DFT results

hexagonal Pd<sub>3</sub>CuIn<sub>2</sub> in No. 187, pressurized to 12 GPa by GGA-PBEsol → density of electronic states g(E) within roughly 0.2 eV on either side of the Fermi level 0.327 states/eV per atom
hexagonal VB<sub>2</sub> by r2SCAN meta-GGA → density of electronic states g(E) within roughly 0.2 eV on either side of the Fermi level 0.380 states/eV per atom, average Fermi velocity 5.137 10⁵ m/s
LuSi2 in P6/mmm, +1.5% biaxial strain in the (0001) plane by MACE-MPA-0 (machine-learned potential) → E<sub>strain</sub> 4.449 meV atom⁻¹, direction-averaged in-plane stress σ<sub>ip</sub> (positive for tension) 2.573 GPa
cubic Cs<sub>2</sub>AgYBr<sub>6</sub> in No. 225 by r²SCAN+SOC → cell volume per atom 35.7 Å³/atom
tetragonal SrCaHf<sub>2</sub>O<sub>6</sub> in No. 121 by r2SCAN meta-GGA → cell volume per atom 13.2 Å³/atom
fluorite-type LuH<sub>2</sub> in No. 225 by PBEsol+D3(BJ) → cell volume per atom 9.8 Å³/atom [measured: volume 10.62 Å³/atom (diffraction)]
ordered WS<sub>0.5</sub>Se<sub>1.5</sub>, ultrathin sheet, +1% in-plane uniaxial strain perpendicular to the shortest lattice vector by r2SCAN meta-GGA → effective mass of electrons 0.32 m_e
orthorhombic Pt<sub>3</sub>PdSi<sub>2</sub> in No. 38, (010)-plane biaxial strain: +1% by GGA-PBEsol → longest Pd–X distance (X = first-shell neighbor) 2.875 angstrom, out-of-plane strain ε<sub>⊥</sub> for the (010) orientation -1.399 %
trigonal ScFeAl<sub>2</sub>O<sub>6</sub> in No. 164 by rSCAN (remark: not the ground state) → magnetic moment 0.50 μ_B/atom
rhombohedral TiSn<sub>3</sub>S<sub>4</sub>Te<sub>4</sub> in No. 160, (0001)-plane biaxial strain: -0.8% by GGA-PBEsol → calculated bandgap 0.00 eV
anatase-type SnO<sub>2</sub> in No. 141, uniaxial [110] strain of -2% by GGA-PBEsol (remark: without LO-TO splitting) → highest phonon wavenumber at q = 0 (without LO–TO splitting) 737 cm-1 [measured: unstrained SnO2 (rutile, P42/mnm): highest zone-centre phonon 776 cm⁻¹ (B2g Raman)]
W3Ag in P2/m by r2SCAN meta-GGA → density of electronic states g(E) within roughly 0.2 eV on either side of the Fermi level 0.612 states/eV per atom
orthorhombic HfSiO<sub>4</sub> in No. 65 by GW (G0W0 from LDA) → calculated minimum direct band gap 4.039 eV
cotunnite HfO<sub>2</sub>, pressurized to 3 GPa by GGA-PBEsol → cell volume per atom 9.6 Å³/atom [measured: HfO2 (P21/c) at ambient pressure: volume 11.53 Å³/atom (diffraction)]
orthorhombic Ga<sub>2</sub>AlAs<sub>3</sub> in No. 44, uniaxial [010] strain of -0.8% by GGA-PBEsol → harmonic mean of the directional hole effective masses 0.098 m_e
magnesite (MgCO<sub>3</sub>) in No. 167, (0001)-plane biaxial strain: +3% by PET-MAD-S 1.6 (machine-learned potential) (remark: without LO-TO splitting) → highest phonon wavenumber at q = 0 (without LO–TO splitting) 1415 cm-1 [measured: unstrained MgCO3 (R-3c): highest zone-centre phonon 1446 cm⁻¹ (single crystal, Raman)]